Relaxed structures from a DFT study of Ir on Si's site in Si (Fd-3m)

They can include metastable forms, forms that only their symmetry keeps from distorting, and reference structures, such as a clean host or a free molecule. Many lattices were held, and may come from another functional.

A supercell with the defect (1 Ir and 63 Si atoms, charge -1), relaxed in r2SCAN:
64
Lattice="0 0 10.8796 0 -10.8796 0 10.8796 0 0" pbc="T T T"
Ir 0.681 -10.199 0.681
Si 6.121 -10.198 0.681
Si 3.39 -7.489 0.674
Si 8.851 -7.489 0.688
Si 0.681 -4.759 0.681
Si 6.121 -4.759 0.681
Si 3.39 -2.028 0.688
Si 8.851 -2.028 0.675
Si 10.232 -8.87 2.01
Si 4.754 -8.841 2.039
Si 2.039 -6.125 2.039
Si 7.481 -6.119 2.038
Si 4.76 -3.398 2.038
Si 10.202 -3.392 2.039
Si 7.487 -0.677 2.039
Si 2.009 -0.647 2.01
Si 3.39 -10.205 3.391
Si 8.851 -10.192 3.391
Si 0.674 -7.489 3.391
Si 6.121 -7.482 3.397
Si 3.397 -4.758 3.398
Si 8.844 -4.759 3.398
Si 0.687 -2.028 3.391
Si 6.12 -2.035 3.398
Si 2.039 -8.84 4.754
Si 7.481 -8.842 4.761
Si 4.759 -6.121 4.759
Si 10.203 -6.119 4.761
Si 2.038 -3.398 4.761
Si 7.483 -3.397 4.759
Si 4.76 -0.676 4.761
Si 10.202 -0.677 4.755
Si 0.681 -10.198 6.121
Si 6.121 -10.199 6.121
Si 3.397 -7.482 6.122
Si 8.844 -7.482 6.12
Si 0.681 -4.759 6.121
Si 6.121 -4.759 6.121
Si 3.397 -2.036 6.12
Si 8.844 -2.035 6.122
Si 4.76 -8.842 7.481
Si 10.202 -8.84 7.487
Si 2.038 -6.119 7.481
Si 7.483 -6.121 7.483
Si 4.759 -3.397 7.483
Si 10.204 -3.398 7.481
Si 2.039 -0.677 7.487
Si 7.481 -0.676 7.481
Si 6.12 -7.482 8.844
Si 3.397 -4.759 8.844
Si 8.844 -4.758 8.844
Si 6.121 -2.035 8.844
Si 3.39 -10.192 8.851
Si 8.851 -10.205 8.851
Si 0.687 -7.489 8.851
Si 0.674 -2.028 8.851
Si 2.009 -8.87 10.232
Si 7.487 -8.84 10.203
Si 4.76 -6.119 10.204
Si 10.202 -6.125 10.203
Si 2.039 -3.392 10.203
Si 7.481 -3.398 10.204
Si 4.754 -0.677 10.203
Si 10.232 -0.647 10.232

A supercell with the defect (1 Ir and 215 Si atoms, charge -1), relaxed in r2SCAN:
216
Lattice="0 0 16.3194 0 -16.3194 0 16.3194 0 0" pbc="T T T"
Si 6.116 -15.646 0.673
Si 11.571 -15.637 0.682
Si 3.35 -12.981 0.672
Si 8.841 -12.922 0.679
Si 14.237 -12.877 0.71
Si 0.678 -10.21 0.682
Si 6.104 -10.219 0.678
Si 11.535 -10.175 0.686
Si 3.4 -7.485 0.677
Si 8.834 -7.474 0.679
Si 14.282 -7.481 0.679
Si 0.687 -4.756 0.673
Si 6.128 -4.768 0.675
Si 11.579 -4.744 0.678
Si 3.418 -2.058 0.664
Si 8.845 -2.04 0.677
Si 14.341 -1.99 0.673
Ir 0.559 -15.519 0.801
Si 1.996 -0.636 1.858
Si 4.753 -14.284 2.035
Si 10.203 -14.278 2.041
Si 2.026 -11.582 2.041
Si 7.477 -11.563 2.039
Si 12.883 -11.523 2.047
Si 4.755 -8.847 2.039
Si 10.184 -8.824 2.042
Si 15.638 -8.843 2.041
Si 2.04 -6.12 2.035
Si 7.479 -6.12 2.037
Si 12.923 -6.117 2.039
Si 4.771 -3.411 2.028
Si 10.207 -3.395 2.04
Si 15.644 -3.394 2.035
Si 7.48 -0.68 2.035
Si 12.942 -0.666 2.041
Si 15.53 -14.169 2.15
Si 3.35 -15.647 3.338
Si 0.687 -1.99 3.338
Si 8.841 -15.641 3.397
Si 14.237 -15.61 3.442
Si 0.65 -12.877 3.442
Si 6.115 -12.925 3.394
Si 11.552 -12.912 3.407
Si 3.39 -10.212 3.391
Si 8.833 -10.197 3.399
Si 14.272 -10.192 3.407
Si 0.681 -7.481 3.397
Si 6.116 -7.481 3.394
Si 11.557 -7.473 3.399
Si 3.4 -4.755 3.39
Si 8.84 -4.756 3.394
Si 14.285 -4.755 3.394
Si 6.114 -2.041 3.39
Si 11.572 -2.03 3.392
Si 2.026 -14.279 4.737
Si 2.034 -3.372 4.725
Si 4.731 -0.674 4.725
Si 15.638 -0.666 4.737
Si 7.477 -14.28 4.756
Si 12.883 -14.272 4.797
Si 4.754 -11.564 4.755
Si 10.19 -11.556 4.763
Si 15.632 -11.523 4.796
Si 2.037 -8.844 4.759
Si 7.473 -8.838 4.76
Si 12.916 -8.83 4.763
Si 4.756 -6.117 4.754
Si 10.198 -6.113 4.76
Si 15.64 -6.117 4.756
Si 7.477 -3.396 4.754
Si 12.924 -3.394 4.755
Si 10.204 -0.677 4.759
Si 0.678 -15.637 6.109
Si 6.104 -15.642 6.1
Si 11.535 -15.634 6.144
Si 3.39 -12.928 6.107
Si 8.833 -12.92 6.122
Si 14.272 -12.912 6.127
Si 0.674 -10.175 6.144
Si 6.113 -10.202 6.117
Si 11.558 -10.198 6.121
Si 3.398 -7.481 6.113
Si 8.839 -7.479 6.117
Si 14.28 -7.473 6.123
Si 6.12 -4.76 6.112
Si 11.562 -4.753 6.117
Si 0.682 -4.744 6.101
Si 3.396 -2.037 6.105
Si 8.841 -2.039 6.113
Si 14.288 -2.03 6.107
Si 4.755 -14.28 7.472
Si 10.184 -14.277 7.496
Si 15.638 -14.278 7.477
Si 2.037 -11.561 7.475
Si 7.473 -11.56 7.481
Si 12.916 -11.556 7.489
Si 4.755 -8.841 7.478
Si 10.198 -8.838 7.481
Si 15.637 -8.824 7.496
Si 2.038 -6.115 7.469
Si 7.479 -6.119 7.477
Si 12.92 -6.113 7.481
Si 4.758 -3.398 7.468
Si 10.201 -3.395 7.479
Si 15.64 -3.395 7.472
Si 2.038 -0.678 7.471
Si 7.475 -0.678 7.469
Si 12.921 -0.677 7.476
Si 3.4 -15.642 8.834
Si 8.834 -15.64 8.845
Si 14.282 -15.64 8.839
Si 0.681 -12.922 8.839
Si 6.116 -12.925 8.839
Si 11.557 -12.92 8.847
Si 3.398 -10.206 8.838
Si 8.839 -10.202 8.84
Si 14.28 -10.197 8.847
Si 0.681 -7.474 8.846
Si 6.12 -7.483 8.836
Si 11.562 -7.479 8.84
Si 3.402 -4.763 8.829
Si 8.843 -4.76 8.836
Si 14.285 -4.756 8.839
Si 0.683 -2.04 8.835
Si 6.123 -2.042 8.829
Si 11.566 -2.038 8.838
Si 2.04 -14.284 10.199
Si 7.48 -14.283 10.2
Si 12.923 -14.28 10.203
Si 4.756 -11.565 10.202
Si 10.198 -11.56 10.206
Si 15.64 -11.563 10.203
Si 2.038 -8.851 10.204
Si 7.479 -8.842 10.201
Si 12.92 -8.838 10.206
Si 4.76 -6.124 10.196
Si 10.202 -6.119 10.201
Si 15.643 -6.119 10.2
Si 2.043 -3.406 10.191
Si 7.483 -3.4 10.196
Si 12.925 -3.396 10.202
Si 4.765 -0.683 10.191
Si 10.211 -0.678 10.204
Si 15.644 -0.68 10.2
Si 3.408 -2.049 11.545
Si 0.687 -15.646 11.563
Si 6.128 -15.644 11.552
Si 11.579 -15.641 11.575
Si 3.4 -12.93 11.565
Si 8.84 -12.925 11.563
Si 14.285 -12.925 11.565
Si 0.682 -10.219 11.575
Si 6.12 -10.207 11.559
Si 11.562 -10.202 11.566
Si 3.402 -7.49 11.557
Si 8.843 -7.483 11.559
Si 14.285 -7.48 11.563
Si 0.685 -4.768 11.552
Si 6.125 -4.765 11.555
Si 11.567 -4.76 11.559
Si 8.85 -2.042 11.557
Si 14.29 -2.04 11.565
Si 4.771 -14.291 12.908
Si 10.207 -14.28 12.925
Si 15.644 -14.284 12.926
Si 2.034 -11.594 12.948
Si 7.477 -11.565 12.924
Si 12.924 -11.564 12.925
Si 4.758 -8.851 12.921
Si 10.201 -8.841 12.924
Si 15.64 -8.847 12.925
Si 2.043 -6.129 12.914
Si 7.483 -6.123 12.92
Si 12.925 -6.117 12.924
Si 4.765 -3.405 12.914
Si 10.211 -3.398 12.921
Si 15.651 -3.411 12.908
Si 2.056 -0.697 12.908
Si 7.489 -0.683 12.914
Si 12.954 -0.674 12.948
Si 3.418 -15.655 14.261
Si 8.845 -15.642 14.279
Si 14.341 -15.647 14.33
Si 0.688 -12.981 14.33
Si 6.114 -12.93 14.279
Si 11.572 -12.928 14.29
Si 3.396 -10.215 14.283
Si 8.841 -10.206 14.281
Si 14.288 -10.212 14.289
Si 0.683 -7.485 14.279
Si 6.123 -7.49 14.277
Si 11.566 -7.481 14.281
Si 3.408 -4.775 14.271
Si 8.85 -4.763 14.277
Si 14.29 -4.754 14.279
Si 0.696 -2.058 14.261
Si 6.135 -2.049 14.271
Si 11.575 -2.036 14.283
Si 7.48 -14.284 15.64
Si 4.731 -11.594 15.645
Si 10.204 -11.561 15.643
Si 7.475 -8.851 15.641
Si 2.038 -8.849 15.642
Si 12.921 -8.844 15.643
Si 4.765 -6.129 15.636
Si 10.211 -6.115 15.641
Si 15.644 -6.12 15.64
Si 2.056 -3.412 15.623
Si 7.489 -3.405 15.636
Si 12.954 -3.371 15.646
Si 4.771 -0.696 15.623
Si 10.209 -0.678 15.642
Si 1.996 -14.462 15.683
Si 12.942 -14.278 15.654
Si 15.638 -11.582 15.654
Si 15.821 -0.636 15.683

A supercell with the defect (1 Ir and 63 Si atoms, charge -1), relaxed in HSE06 with r2SCAN's correction to the forces for the k-mesh:
64
Lattice="0 0 10.8634 0 -10.8634 0 10.8634 0 0" pbc="T T T"
Ir 0.68 -10.185 0.678
Si 6.112 -10.185 0.678
Si 3.386 -7.48 0.672
Si 8.838 -7.48 0.684
Si 0.68 -4.754 0.678
Si 6.112 -4.754 0.678
Si 3.386 -2.028 0.684
Si 8.838 -2.028 0.672
Si 10.213 -8.855 2.008
Si 4.745 -8.827 2.036
Si 2.034 -6.116 2.036
Si 7.468 -6.11 2.035
Si 4.751 -3.393 2.035
Si 10.185 -3.387 2.036
Si 7.474 -0.676 2.036
Si 2.006 -0.648 2.008
Si 3.386 -10.191 3.384
Si 8.838 -10.179 3.384
Si 0.674 -7.48 3.384
Si 6.112 -7.473 3.391
Si 3.393 -4.753 3.391
Si 8.831 -4.754 3.391
Si 0.686 -2.028 3.384
Si 6.111 -2.035 3.391
Si 2.034 -8.827 4.747
Si 10.185 -0.676 4.747
Si 7.468 -8.828 4.753
Si 4.75 -6.111 4.752
Si 10.186 -6.11 4.753
Si 2.033 -3.393 4.753
Si 7.469 -3.392 4.752
Si 4.751 -0.675 4.753
Si 0.68 -10.185 6.11
Si 6.112 -10.185 6.11
Si 3.393 -7.473 6.11
Si 8.831 -7.473 6.109
Si 0.68 -4.754 6.11
Si 6.112 -4.754 6.11
Si 3.393 -2.035 6.109
Si 8.831 -2.035 6.11
Si 4.751 -8.828 7.47
Si 10.185 -8.827 7.476
Si 2.033 -6.11 7.47
Si 7.469 -6.111 7.471
Si 4.75 -3.392 7.471
Si 10.186 -3.393 7.47
Si 2.034 -0.676 7.476
Si 7.468 -0.675 7.47
Si 3.386 -10.179 8.836
Si 8.838 -10.191 8.836
Si 0.686 -7.48 8.836
Si 6.111 -7.473 8.829
Si 3.393 -4.754 8.829
Si 8.831 -4.753 8.829
Si 0.674 -2.028 8.836
Si 6.112 -2.035 8.829
Si 2.006 -8.855 10.215
Si 7.474 -8.827 10.187
Si 4.751 -6.11 10.188
Si 10.185 -6.116 10.187
Si 2.034 -3.387 10.187
Si 7.468 -3.393 10.188
Si 4.745 -0.676 10.187
Si 10.213 -0.648 10.215

A supercell with the defect (1 Ir and 63 Si atoms, charge -1), relaxed in HSE06 with r2SCAN's correction to the forces for the k-mesh:
64
Lattice="0 0 10.8634 0 -10.8634 0 10.8634 0 0" pbc="T T T"
Ir 0.974 -10.24 0.426
Si 8.925 -7.566 0.639
Si 6.108 -10.197 0.684
Si 3.482 -7.365 0.663
Si 0.676 -4.763 0.685
Si 6.155 -4.76 0.675
Si 8.783 -2.102 0.694
Si 3.332 -2.022 0.715
Si 10.435 -9.056 1.791
Si 4.715 -8.847 2.021
Si 7.51 -6.181 2.012
Si 2.061 -6.1 2.04
Si 4.751 -3.391 2.043
Si 7.457 -0.71 2.047
Si 10.166 -3.431 2.061
Si 1.822 -0.706 2.104
Si 8.93 -10.232 3.295
Si 0.724 -7.565 3.301
Si 3.343 -10.239 3.354
Si 6.116 -7.514 3.372
Si 8.823 -4.81 3.399
Si 3.403 -4.75 3.414
Si 6.1 -2.045 3.418
Si 0.666 -2.123 3.466
Si 2.052 -8.853 4.747
Si 7.524 -8.866 4.697
Si 10.21 -6.179 4.714
Si 4.77 -6.13 4.741
Si 2.056 -3.402 4.794
Si 7.47 -3.417 4.757
Si 4.734 -0.674 4.754
Si 10.176 -0.71 4.771
Si 0.676 -10.196 6.117
Si 6.135 -10.197 6.089
Si 3.4 -7.475 6.096
Si 8.848 -7.511 6.103
Si 0.685 -4.759 6.072
Si 6.109 -4.765 6.114
Si 3.385 -2.013 6.144
Si 8.805 -2.044 6.129
Si 2.056 -6.055 7.404
Si 4.752 -8.828 7.473
Si 10.201 -8.841 7.503
Si 7.482 -6.127 7.454
Si 4.759 -3.376 7.471
Si 10.183 -3.386 7.48
Si 2.019 -0.66 7.52
Si 7.47 -0.671 7.495
Si 0.689 -7.345 8.723
Si 6.128 -7.473 8.824
Si 3.408 -4.742 8.818
Si 8.808 -4.744 8.823
Si 6.081 -2.009 8.846
Si 8.873 -10.232 8.881
Si 3.338 -10.119 8.882
Si 0.654 -2.015 8.894
Si 7.477 -8.851 10.173
Si 2.024 -8.484 10.168
Si 4.813 -6.063 10.171
Si 10.18 -6.097 10.163
Si 2.035 -3.406 10.192
Si 7.44 -3.39 10.175
Si 4.698 -0.659 10.21
Si 10.15 -0.67 10.401

A supercell with the defect (1 Ir and 63 Si atoms, charge -1), relaxed in PBEsol with r2SCAN's correction to the forces for the k-mesh:
64
Lattice="0 0 10.8716 0 -10.8716 0 10.8716 0 0" pbc="T T T"
Si 10.129 -10.835 0.035
Si 3.407 -7.474 0.647
Si 6.102 -10.176 0.696
Si 8.768 -7.476 0.657
Si 0.657 -4.745 0.68
Si 6.137 -4.699 0.678
Si 3.365 -2.027 0.666
Si 8.899 -1.902 0.695
Si 10.105 -9.095 1.775
Si 4.731 -8.822 2.049
Si 2.009 -6.154 2.006
Si 10.185 -3.351 2.039
Si 1.962 -0.574 2.034
Si 7.456 -6.087 2.062
Si 4.697 -3.408 2.058
Si 7.407 -0.718 2.069
Si 0.653 -7.652 3.219
Si 3.408 -10.224 3.399
Si 8.769 -10.215 3.395
Si 6.089 -7.462 3.409
Si 3.327 -4.78 3.406
Si 8.849 -4.743 3.402
Si 6.064 -2.061 3.428
Si 0.687 -1.995 3.388
Si 2.009 -8.865 4.718
Si 10.219 -6.179 4.692
Si 7.457 -8.809 4.784
Si 4.722 -6.102 4.77
Si 2.018 -3.377 4.765
Si 7.473 -3.391 4.776
Si 4.779 -0.669 4.793
Si 10.164 -0.673 4.76
Si 0.657 -10.192 6.127
Si 3.327 -7.465 6.092
Si 8.849 -7.469 6.128
Si 6.111 -4.753 6.118
Si 0.667 -4.748 6.124
Si 3.42 -2.045 6.103
Si 8.814 -2.009 6.148
Si 6.137 -10.193 6.172
Si 2.043 -0.701 7.443
Si 4.698 -8.813 7.463
Si 10.185 -8.833 7.52
Si 2.018 -6.107 7.495
Si 7.473 -6.096 7.481
Si 4.768 -3.386 7.485
Si 10.177 -3.327 7.544
Si 7.527 -0.64 7.565
Si 3.366 -10.206 8.844
Si 6.064 -7.444 8.81
Si 3.42 -4.769 8.827
Si 6.133 -2.026 8.846
Si 0.686 -7.484 8.876
Si 8.814 -4.724 8.862
Si 0.737 -1.983 8.889
Si 8.898 -10.176 8.969
Si 7.407 -8.802 10.153
Si 4.779 -6.079 10.203
Si 10.164 -6.111 10.198
Si 2.043 -3.429 10.17
Si 7.527 -3.306 10.232
Si 4.757 -0.668 10.204
Si 1.962 -8.84 10.296
Ir 1.562 -0.323 10.551

A supercell with the defect (1 Ir and 63 Si atoms, charge -1), relaxed in PBEsol with r2SCAN's correction to the forces for the k-mesh:
64
Lattice="0 0 10.8716 0 -10.8716 0 10.8716 0 0" pbc="T T T"
Ir 0.68 -10.193 0.679
Si 6.116 -10.193 0.679
Si 3.386 -7.487 0.671
Si 8.846 -7.487 0.686
Si 0.68 -4.757 0.679
Si 6.116 -4.757 0.679
Si 3.386 -2.027 0.686
Si 8.846 -2.027 0.671
Si 10.227 -8.868 2.004
Si 4.748 -8.835 2.037
Si 2.035 -6.122 2.037
Si 7.474 -6.115 2.036
Si 4.755 -3.396 2.036
Si 10.194 -3.389 2.037
Si 7.481 -0.676 2.037
Si 2.002 -0.643 2.004
Si 3.386 -10.2 3.385
Si 8.846 -10.185 3.385
Si 0.673 -7.487 3.385
Si 6.117 -7.479 3.393
Si 3.394 -4.757 3.393
Si 8.838 -4.758 3.393
Si 0.688 -2.027 3.385
Si 6.116 -2.036 3.393
Si 2.035 -8.835 4.749
Si 10.194 -0.676 4.749
Si 7.474 -8.835 4.757
Si 4.753 -6.116 4.755
Si 10.194 -6.115 4.757
Si 2.035 -3.396 4.757
Si 7.475 -3.394 4.755
Si 4.755 -0.676 4.757
Si 0.68 -10.193 6.114
Si 6.116 -10.193 6.114
Si 3.394 -7.479 6.115
Si 8.838 -7.479 6.114
Si 0.68 -4.757 6.114
Si 6.116 -4.757 6.114
Si 3.394 -2.036 6.114
Si 8.838 -2.036 6.115
Si 4.755 -8.835 7.476
Si 10.194 -8.835 7.483
Si 2.035 -6.115 7.476
Si 7.475 -6.116 7.477
Si 4.753 -3.394 7.477
Si 10.194 -3.396 7.476
Si 2.035 -0.676 7.483
Si 7.474 -0.676 7.476
Si 3.386 -10.185 8.844
Si 8.846 -10.2 8.844
Si 0.688 -7.487 8.844
Si 6.116 -7.479 8.836
Si 3.394 -4.758 8.836
Si 8.838 -4.757 8.836
Si 0.673 -2.027 8.844
Si 6.117 -2.036 8.836
Si 2.002 -8.868 10.229
Si 7.481 -8.835 10.195
Si 4.755 -6.115 10.196
Si 10.194 -6.122 10.195
Si 2.035 -3.389 10.195
Si 7.474 -3.396 10.196
Si 4.748 -0.676 10.195
Si 10.227 -0.643 10.229
